1. CeP5 (P21/m): r2SCAN calculated least direct gap 0.21 eV
2. LiNbF₆ (R3̄, No. 148): r2SCAN calculated least direct gap 6.18 eV
3. SrBiSe2F (P4/nmm): r2SCAN+rVV10 calculated least direct gap 0.84 eV, calculated band gap with spin-orbit coupling 0.36 eV
4. PrCrTeO₆ (P3̄1c, No. 163): r2SCAN+U (remark: 4f levels left out) calculated least direct gap 3.27 eV, calculated band gap with spin-orbit coupling 3.16 eV
5. MgB9N (R-3m): r2SCAN calculated least direct gap 1.92 eV
6. Cd₂BeO₃ (Cmc2₁, No. 36): r2SCAN calculated least direct gap 1.44 eV
7. tetragonal Ag₂CdI₄ (I4̄2m, No. 121): r2SCAN+rVV10 calculated least direct gap 2.15 eV, calculated band gap with spin-orbit coupling 1.91 eV
8. K₄Be₃O₅ (C2/c, No. 15): r2SCAN calculated least direct gap 3.98 eV
9. Pr₃WO₆Cl₃ (P6₃/m, No. 176): r2SCAN (remark: 4f levels left out) calculated least direct gap 3.47 eV, calculated band gap with spin-orbit coupling 3.45 eV, calculated least direct gap with spin-orbit coupling 3.45 eV; vs experimental value: optical gap = 3.34 eV (powder, diffuse reflectance)
10. cotunnite HfO2 (Pnma): r2SCAN calculated least direct gap 3.97 eV, calculated band gap with spin-orbit coupling 3.92 eV; vs experimental value: HfO2 (phase not stated): smallest direct gap = 5.9 eV, band gap = 5.65 eV (indirect)
11. GeSe (R3̄m, No. 166): r2SCAN+rVV10 calculated least direct gap 0.28 eV; vs experimental value: GeSe (Pnma): smallest direct gap = 1.15 eV (single crystal, room-temperature absorption)
12. x-Ca₂SiO₄: r2SCAN calculated least direct gap 5.05 eV
13. WMo₂Se₄S₂ (P3m1, No. 156): r2SCAN+rVV10 calculated least direct gap 1.04 eV, calculated band gap with spin-orbit coupling 0.80 eV
14. ZnCr₂F₁₂ (P1̄, No. 2): r2SCAN+U+rVV10 calculated least direct gap 0.85 eV
15. BaBOF3 (P21/c): r2SCAN calculated least direct gap 8.16 eV
16. YAgOTe (P4/nmm, No. 129): r2SCAN calculated least direct gap 1.83 eV, calculated band gap with spin-orbit coupling 1.62 eV
17. perovskite ErCrO₃: r2SCAN+U (remark: 4f levels left out) calculated least direct gap 3.07 eV; vs experimental value: optical gap = 3.28 eV (from a Tauc plot for a direct gap, at an unstated temperature, by diffuse reflectance, on a powder)
18. BiInS₃ (Ama2, No. 40): r2SCAN+rVV10 calculated least direct gap 1.71 eV, calculated band gap with spin-orbit coupling 1.42 eV; vs experimental value: BiInS3 (Pnma): band gap = 1.3 eV (film, 500 nm, optical absorption)
19. SrCaLaSbO₆ (Pc, No. 7): r2SCAN calculated least direct gap 4.81 eV, calculated band gap with spin-orbit coupling 4.66 eV
20. Er(OH)₂Cl (P2₁/m, No. 11): r2SCAN+rVV10 (remark: 4f levels left out) calculated least direct gap 5.25 eV
21. Na₂CdCl₄ (Pbam, No. 55): r2SCAN calculated least direct gap 4.42 eV
22. MoSeS (P6̄m2, No. 187): r2SCAN+rVV10 calculated least direct gap 0.85 eV
23. GaSe₂ (P1̄, No. 2): r2SCAN+rVV10 calculated least direct gap 0.74 eV
24. CaAl2As2O7 (R32): r2SCAN calculated least direct gap 4.76 eV